With r2SCAN+rVV10, we obtain for CuZn$_2$GaTe$_4$ (space group I$\bar{4}$2m) a bulk modulus of 55 GPa, a shear modulus of 27 GPa and a Young's modulus of 69 GPa.
With DFT-HSE06, we obtain for CaLu$_2$O$_4$ (space group Cmcm) a calculated band gap of 4.76 eV.
Calculations on Mg$_3$Au (space group P6$_3$/mmc) with DFT-r2SCAN yield a volume of 20.0 Å³ per atom. In the lab, it shows a volume of 19.72 Å³/atom (diffraction).
With an optimally tuned hybrid (PBE-based, with a spin-orbit correction), we obtain for LiAsO$_3$ (lithium metaarsenate) (space group Pnna) a calculated excess of the least direct gap over the band gap, by the optimally tuned hybrid of 0.00 eV.
With DD-r2SCANH with spin-orbit coupling, we obtain for RbCa$_2$BrCl$_4$ (space group I4/mcm) a calculated band gap of 7.80 eV.
Calculations on SrCoF$_6$ (space group R$\bar{3}$m) with r2SCAN+U yield a density of 4.45 g/cm³ and an energy above competing phases of -102 meV/atom.
Calculations on Zr8Co9Sb8 (space group F-43m) with DFT-r2SCAN yield a density of 8.20 g/cm³, an energy above competing phases of 71 meV/atom, a cohesive energy of 5.00 eV/atom and a states at Fermi level of 0.17 per eV per atom.
With DFT-PBE, we obtain for SrNi$_2$Si$_2$ (space group I4/mmm) a density of 5.15 g/cm³, an energy above competing phases of 5 meV/atom, a cohesive energy of 4.61 eV/atom and a states at Fermi level of 0.62 per eV per atom.
With r2SCAN+rVV10, we obtain for LaOsI (space group P$\bar{3}$m1) a net moment of 0.00 μB per atom.
Calculations on pyrite-type SiP2 (space group Pa-3) (no spin) with DFT-PBE yield an energy of formation of -0.14 eV per atom.
With DFT-r2SCAN, we obtain for YPdH3 (space group P-6m2) an energy of formation of -0.51 eV per atom.
With DFT-r2SCAN, we obtain for LaIrAs (space group I41md) a calculated band gap of 0.00 eV. As measured, it has a band gap of 0 eV (a metal, no gap).
Calculations on SrEuSe$_2$ (space group I4$_1$/amd) with r2SCAN+U, with Eu²⁺ and U = 5 eV yield a band gap with the 4f electrons by r2SCAN+U of 1.54 eV.
With r2SCAN+U, we obtain for RbFeF6 (space group R-3) a volume of 14.8 Å³ per atom.
With DFT-r2SCAN, we obtain for PbTh(BO$_3$)$_2$ (space group R$\bar{3}$) a density of 6.57 g/cm³, an energy above competing phases of 65 meV/atom and a cohesive energy of 6.60 eV/atom.
With r2SCAN+U, we obtain for Mn2TaO3F3 (space group P21) a net moment of 0.00 μB per atom.
With r2SCAN+rVV10, we obtain for Ca$_2$MnPCl$_3$ (space group P3m1) an energy of formation of -2.13 eV per atom.
With DFT-r2SCAN, we obtain for NiAs-type barium oxide a calculated least direct gap of 2.92 eV. As measured, BaO (NaCl type, Fm-3m) has a smallest direct gap of 3.98 eV (single crystal, 2 K, direct gap at X point).
With DFT-r2SCAN, we obtain for NaSmB4O8 (space group P21212) a density of 3.66 g/cm³ and an energy above competing phases of 40 meV/atom.
Calculations on NaMnTiTe4 (space group #6) with DFT-r2SCAN (remark: the magnetic order is undecided) yield a largest atomic moment of 4.06 μB, a magnetisation of 0.22 T, a size of the spin polarisation at Fermi level of 76 % and a lead of parallel spins over the best other order of 4 meV per magnetic atom.
Calculations on SrCoTc2O6 (space group #146) with r2SCAN+U yield a calculated band gap of 1.44 eV.
With PBEsol+U+V, we obtain for NiCo2O2(BO3) (space group P2/m) (element: Co) a mean U by linear response of 8.05 eV, a mean V to the ligands by linear response of 0.96 eV and a d share of the valence-band top by PBEsol+U+V of 23 %.
Calculations on Ba$_6$Ho$_3$AlO$_{12}$ (space group P2/c) with DFT-HSE06 yield a density of 6.98 g/cm³ and an energy above competing phases of 58 meV/atom.
Calculations on BaB$_2$S$_2$O$_{10}$ (space group P3$_2$21) with DFT-r2SCAN yield a volume of 13.3 Å³ per atom.